{"compound": "Zn3As2 (trizinc diarsenide)", "space_group": "P4_2/nmc, no. 137", "observed": "Zn3As2 (α): band gap = 0.93 eV (298 K)", "method": "revTPSS", "calculated E_g [eV]": 0.00}
{"compound": "RbAg2SbS4", "space_group": "P3221", "method": "r2SCANh", "calculated E_g [eV]": 1.75}
{"compound": "Cs2Ag2TiS4", "space_group": "P4_2/mcm, no. 132", "system": "on the r2SCAN+rVV10 structure", "observed": "band gap = 2.44 eV (optical absorption)", "method": "B3LYP", "calculated E_g [eV]": 2.80}
{"compound": "InPS4", "space_group": "I-4", "observed": "band gap = 3.44 eV", "method": "HSE06", "calculated E_g [eV]": 3.58}
{"compound": "hexagonal cadmium monosulfide", "system": "on the r2SCAN+rVV10 structure", "observed": "band gap = 2.4 eV (295 K)", "method": "QSGW", "calculated E_g [eV]": 3.07}
{"compound": "GdFeO3", "space_group": "Pnma", "observed": "band gap = 2.18 eV (powder, UV-vis diffuse reflectance)", "method": "r2SCANh", "calculated E_g [eV]": 3.08}
{"compound": "Nd10OSe14", "space_group": "I4_1/acd, no. 142", "system": "on the r2SCAN+rVV10 structure", "method": "G0W0 from r2SCAN", "remark": "4f levels left out", "calculated E_g [eV]": 2.62}
{"compound": "BaHgSe2", "space_group": "Pmc2_1, no. 26", "system": "on the r2SCAN+rVV10 structure", "observed": "band gap = 1.56 eV (optical diffuse reflectance spectroscopy)", "method": "LC-ωPBE", "calculated E_g [eV]": 5.81}
{"compound": "NaBa2Cu3S5", "space_group": "C2/m", "system": "on the r2SCAN structure", "method": "r2SCAN with spin-orbit coupling", "calculated E_g [eV]": 0.61}
{"compound": "phenacite-type dilithium tungstate", "observed": "optical gap = 3.5 eV (indirect allowed Tauc fit, UV-Vis Kubelka-Munk Tauc plot)", "method": "rVV10", "calculated E_g [eV]": 4.92}
{"compound": "Ag2CrO4", "space_group": "Pnma", "system": "on the r2SCAN structure", "observed": "band gap = 1.75 eV (powder)", "method": "HISS", "calculated E_g [eV]": 2.91}
{"compound": "chalcopyrite cadmium tin diarsenide", "observed": "band gap = 0.26 eV (chalcopyrite, 0 K)", "method": "optB86b-vdW", "calculated E_g [eV]": 0.00}
{"compound": "monoclinic caesium dihydrogen phosphate", "space_group": "P2_1/m, no. 11", "method": "r2SCAN0", "calculated E_g [eV]": 8.24}
{"compound": "CsYCdSe3", "space_group": "Cmcm, no. 63", "system": "on the r2SCAN+rVV10 structure", "observed": "optical gap = 2.54 eV (for light along the 11.1 Å axis, at an unstated temperature, by optical absorption, on a single crystal)", "method": "HSE06", "calculated E_g [eV]": 3.13}
{"compound": "NbI5 (niobium(V) iodide)", "space_group": "P-1, no. 2", "observed": "NbI5 (phase not stated): band gap = 1.0 eV", "method": "HSE06+D3", "calculated E_g [eV]": 1.19}
{"compound": "Ba2YbTaO6", "space_group": "Fm-3m", "method": "HSE06, corrected for spin-orbit coupling", "calculated E_g [eV]": 4.68}